We ran r2SCAN on Sc1 Si1 Zn1 [Pnma, no. 62] and found that its calculated band gap is 0.00 eV. We ran r²SCAN+D3 on F13 Rb1 Sb4 [P1, no. 1] and found that its energy of formation is -2.55 eV per atom. We ran r²SCAN+rVV10 on Cs1 Sn1 Te3 Tl1 [Cmcm, no. 63] and found that its shear modulus is 6 GPa and its Young's modulus is 17 GPa. In experiments on Al1 N1 (P63mc), the density is 3.28 g/cm³ (hexagonal) and the cohesive energy is 5.83 eV per atom (wurtzite). We ran r2SCAN on Al1 N1 and found that its density is 3.27 g/cm³, its energy above competing phases is -1623 meV/atom and its cohesive energy is 5.82 eV/atom. Experiment gives Co1 H1 O2 (P63/mmc) a volume of 7.77 Å³/atom (diffraction). When Co1 H1 O2 [Pmn21, no. 31] is calculated with r2SCAN, the volume is 6.8 Å³ per atom. Experimentally, Cd1 Cl2 (R-3m) has a formation enthalpy of -93.6 kcal/mol (Cd1 Cl2 type, 298 K). When Cd1 Cl2 [R-3m, no. 166] is calculated with HSE06+D3, the energy of formation is -1.30 eV per atom. Experiment gives CuGeO3 (orthorhombic chain germanate, Pmma) a band gap of 3.5 eV (optical absorption). When orthorhombic CuGeO3 (kelvin: 600) is calculated with PBEsol+DMFT on the frontier bands at 600 K, paramagnetic, the paramagnet's gap by DMFT on the frontier bands is 3.7 eV, the paramagnet's lasting local moment along one axis by DMFT on the frontier bands is 1 μB and the instantaneous local moment along one axis by DMFT on the frontier bands is 1 μB. We ran r2SCAN on Ag2 Na4 S3 [C2, no. 5] and found that its density is 3.23 g/cm³ and its cohesive energy is 3.03 eV/atom. When Cu1 K2 S4 Ta1 [Fddd, no. 70] is calculated with HSE06, the calculated band gap is 3.44 eV. When Bi1 Br1 Hg3 Se4 [P63mc, no. 186] is calculated with r²SCAN+D4, the density is 7.75 g/cm³ and the energy above competing phases is 34 meV/atom. We ran r²SCAN+U on Ba1 F4 V1 [Cmc21, no. 36] and found that its density is 4.72 g/cm³ and its energy above competing phases is -9 meV/atom. When RhF7 [Imm2] is calculated with HSE06, the calculated band gap is 1.65 eV. When Na4 O7 P2 (P212121) is measured, the density is 2.45 g/cm³ (given as specific gravity). When Na4 O7 P2 [P1, no. 1] is calculated with r2SCAN, the density is 2.59 g/cm³ and the cohesive energy is 4.77 eV/atom. We ran r2SCAN on C2 Ca2 Cu1 K2 O8 [Cmce, no. 64] and found that its largest atomic moment is 0.50 μB, its magnetisation is 0.00 T and its lead of parallel spins over the best other order is -65 meV per magnetic atom. When PaCu [Pm-3m] is calculated with r2SCAN, the volume is 19.4 Å³ per atom. We ran r2SCAN on Pt3 Sb1 [I4/mmm, no. 139] and found that its net moment is 0.00 μB per atom.